SCAN gives GaBP2 in P3m1 (uniaxially strained by -2% along [0001]) an average volume per atom of 15.7 Å³ per atom.
LDA gives CoAl7 in Pmmm ((001) in-plane biaxial strain of +1%) an average volume per atom of 14.4 Å³ per atom.
PET-OMAD-S (machine-learned potential) predicts that GaAl2PAs2 in P3m1 (at 4.5 GPa) has an average volume per atom of 20.8 Å³ per atom.
r²SCAN predicts that Ta2MoLi in Fm-3m has an average volume per atom of 16.2 Å³ per atom.
rev-vdW-DF2 predicts that GeSe in F-43m has an average volume per atom of 31.2 Å³ per atom. In the lab, GeSe (Pnma) shows a volume of 22.57 Å³/atom (diffraction).
PET-MAD-S 1.6 (machine-learned potential) predicts that Cs4InNbBr12 in R-3m (uniaxially strained by +0.8% along [11-20]) has an average volume per atom of 36.0 Å³ per atom.
PET-MAD-S 1.6 (machine-learned potential) predicts that TiSiC2 in P3m1 (-0.5% uniaxial strain along [0001]) has an average volume per atom of 11.7 Å³ per atom.
MACE-MPA-0 (machine-learned potential) gives FePd in R-3m an average volume per atom of 14.1 Å³ per atom.